Simulation summary

Compound  Symmetry  Case  Theory  Remark  Result  lab value
orthorhombic perovskite NdRhO3  -  -  Meep, on r2SCAN with the gap of HSE06  -  wire-grid extinction ratio at 193 nm 31.9 dB; wire-grid transmittance at 193 nm 27 %  -
scheelite gadolinium orthovanadate  -  temperature: 300, mass of: V, mass: 92.9  Boltzmann equation in r2SCAN, with V's mass set to 92.9  without scattering by spins  lattice thermal conductivity along b at 300 K by the Boltzmann equation in r2SCAN, with one element's mass changed 7.08 W/(m K); lattice thermal conductivity along c at 300 K by the Boltzmann equation in r2SCAN, with one element's mass changed 5.66 W/(m K)  -
Cd3BeTe4  I-42m, No. 121  -  r2SCAN0  -  energy of formation -0.63 eV/atom  -
Mg3TiNi2  Fd-3m, No. 227  -  r2SCAN meta-GGA  -  product of λ and the phonons' mean square energy in r2SCAN, with any correction for spin-orbit coupling 122 meV²; logarithmic mean energy of the phonons that couple 22.9 meV  -
RbCa2Nb3O10 (rubidium calcium niobate)  P4/mmm, No. 123  -  HSE06 hybrid DFT  -  calculated least direct gap 3.60 eV; density 4.38 g/cm³; energy above competing phases 40 meV/atom  -
CaCu2SiSeS3  Cm, No. 8  -  HSE06 hybrid DFT  -  calculated band gap 2.66 eV  -
inverse spinel dizinc stannate  Imma, No. 74  -  strained cells' stresses (r2SCAN+rVV10)  -  longitudinal modulus, as AMSET was given it 255 GPa  -
Sb4Se2S  R-3m, No. 166  -  r2SCAN+D4  -  density 5.72 g/cm³; energy above competing phases 32 meV/atom; states at Fermi level 0.02 per eV per atom  -
Pd2CuBe  P4/mmm, No. 123  -  r2SCAN meta-GGA  -  energy of formation -0.40 eV/atom  -
ZrPd  Cmcm  -  optB86b-vdW  -  energy of formation -0.67 eV/atom  ZrPd (Cm): formation enthalpy = -122.6 kJ/mol, or -0.6353 eV/atom (high-temperature mixing calorimetry at 1400 K)
NaNi4H8  I-4m2  -  r2SCAN meta-GGA  -  net moment 0.00 μB/atom  -
LiY2AlO(101) surface  P4/mmm, No. 123  -  r2SCAN meta-GGA  -  work function 3.11 eV  -